{"formula": "ordered BeSiAs0.5P1.5", "sg": "C2", "xc": "HSE06 + spin-orbit coupling", "intrinsic thermopower at 900 K [μV/K]": -27}
{"formula": "CaMoO6Sb", "sg": "C2/c", "xc": "r2SCAN+U and HSE06", "ε∞": 4.03, "ε0 − ε∞": 11.3, "optical refractive index": 2.01, "birefringence": 0.415, "sub-bandgap reflectance": 0.112, "electronic polarizability [Å³ per formula unit]": 14.4}
{"formula": "Pb3Ga3SbSi2O14", "sg": "P321", "xc": "DFT-r2SCAN", "dν/dP of the highest-wavenumber mode [cm-1/GPa]": 4.6, "γi of the highest-frequency mode": 0.52, "minimum mode Grüneisen parameter for frequencies at or above 50 cm-1": -0.7, "K [GPa]": 112}
{"formula": "LaPd2Si2", "sg": "I4/mmm", "xc": "DFT-r2SCAN", "La RMS displacement per axis at 0 K [angstrom]": 0.034, "Pd RMS displacement per axis at 0 K [angstrom]": 0.040, "Si RMS displacement per axis at 0 K [angstrom]": 0.050}
{"formula": "Cs2Cu2Se4Ti", "sg": "P4_2/mcm", "xc": "r2SCAN+rVV10 and r2SCAN", "average energy of the polar longitudinal-optic modes [meV]": 15}
{"formula": "β-B4LaO12Sc3", "xc": "DFT-r2SCAN", "refractive index for light polarized perpendicular to the c axis": 1.899, "index of refraction for c-polarized light": 1.812, "experiment": "B4LaO12Sc3 (phase not stated): refractive index 1.8272 (single crystal, at 1000 nm, along y), refractive index 1.828 (single crystal, at 1000 nm, along x)"}
{"formula": "O8RbS2Tl", "sg": "R32", "xc": "DFT-r2SCAN", "remark": "signs depend on the cell's orientation", "second-harmonic generation coefficient d11 [pm/V]": -2.67}
{"formula": "FeAlF5", "sg": "Immm", "xc": "r2SCAN+U", "average volume per atom [Å³/atom]": 12, "experiment": "volume 11.71 Å³/atom (diffraction)"}
{"formula": "LaY3Sc4O12", "sg": "Pm", "case": "at 300 K", "xc": "DFT-r2SCAN", "phonon frequency at 50% of cumulative κ_lat (grain size 100 nm) [cm⁻¹]": 74, "phonon frequency at 90% of cumulative κ_lat (grain size 100 nm) [cm⁻¹]": 327}
{"formula": "AgGaTe3Zn", "sg": "Cm", "case": "valence-band holes", "xc": "HSE06 + spin-orbit coupling", "maximum PF/τ at 300 K [×10¹⁰ W/(m K² s)]": 6.9, "maximum PF/τ at 600 K [×10¹⁰ W/(m K² s)]": 18, "maximum PF/τ at 900 K [×10¹⁰ W/(m K² s)]": 29}
{"formula": "CsTlBr4", "sg": "P212121", "xc": "r2SCAN+rVV10 and r2SCAN", "highest thickness-shear piezoelectric coupling K² [%]": 0.0, "largest effective transverse piezoelectric coefficient of a clamped film [C/m²]": 0.02, "maximum piezoelectric energy-harvesting figure of merit (FOM) [GPa]": 0.01}
{"formula": "PdSnS", "sg": "P213", "xc": "DFT-r2SCAN", "isochoric specific heat capacity (298 K) [J g⁻¹ K⁻¹]": 0.271}
{"formula": "S3SbTl3", "sg": "R3m", "case": "mobile electrons", "xc": "HSE06 + spin-orbit coupling", "maximum PF/τ at 300 K [×10¹⁰ W/(m K² s)]": 8.8, "maximum PF/τ at 600 K [×10¹⁰ W/(m K² s)]": 25, "maximum PF/τ at 900 K [×10¹⁰ W/(m K² s)]": 41}
{"formula": "F2O2U", "sg": "R-3m", "case": "valence-band holes", "xc": "r2SCAN + spin-orbit coupling", "Seebeck coefficient α for a doping density of 1e+18/cm³ at 900 K [μV/K]": 797, "Seebeck coefficient α for a doping density of 1e+19/cm³ at 900 K [μV/K]": 599, "Seebeck coefficient α for a doping density of 1e+20/cm³ at 900 K [μV/K]": 401, "Seebeck coefficient α for a doping density of 1e+21/cm³ at 900 K [μV/K]": 207}
{"formula": "I3Sc", "sg": "R-3", "case": "temp. 600 K", "xc": "r2SCAN+rVV10", "phonon frequency at 50% of cumulative κ_lat (grain size 100 nm) [cm⁻¹]": 32, "phonon frequency at 90% of cumulative κ_lat (grain size 100 nm) [cm⁻¹]": 79}
{"formula": "LiNO3·3H2O", "sg": "Cmcm", "case": "mobile electrons", "xc": "HSE06 + spin-orbit coupling", "Seebeck coefficient α for a doping density of 1e+18/cm³ at 900 K [μV/K]": -756, "Seebeck coefficient α for a doping density of 1e+19/cm³ at 900 K [μV/K]": -558, "Seebeck coefficient α for a doping density of 1e+20/cm³ at 900 K [μV/K]": -360, "Seebeck coefficient α for a doping density of 1e+21/cm³ at 900 K [μV/K]": -165}